Simulation summary

## (001) cubic NiAl surface in P213, no. 198, 11.6 Å thick layer
PW91 results
vacuum work function: 4.36 eV
measured: NiAl (CsCl structure (B2), Pm-3m): work function 4.81 eV ((110) face, photoemission low-energy cutoff)

## ordered BiSbS1.5Te1.5, Br replacing S (BrS) (next to 3 Sb) in a sheet, 1 in every 6 substituted
GGA-PBEsol results
vacuum work function: 4.48 eV

## (10-11) trigonal Te surface, 14.8 Å thick layer
revPBE+D3(BJ) results
vacuum work function: 5.08 eV
measured: Te (P3121): work function 4.7 eV (contact potential)

## CaN2 in I4/mmm, (100) surface, 5.4 Å film
PBE+D3 results
vacuum work function: 2.62 eV

## (010) orthorhombic ordered WSi1.5Ge0.5 surface in Amm2, no. 38, 4.6 Å thick layer
DFT-LDA results
vacuum work function: 4.79 eV

## (010) orthorhombic CoNiB surface in Ima2, no. 46, 5.0 Å thick layer
GGA-PBE results
vacuum work function: 4.27 eV

## (11-20) hexagonal HfMoN2 surface in P-6m2, no. 187, 4.4 Å thick layer
GGA-PBE results
vacuum work function: 3.48 eV

## (110) tetragonal TiWRuCu surface in P4mm, no. 99, 8.8 Å thick layer
AM05 results
vacuum work function: 4.32 eV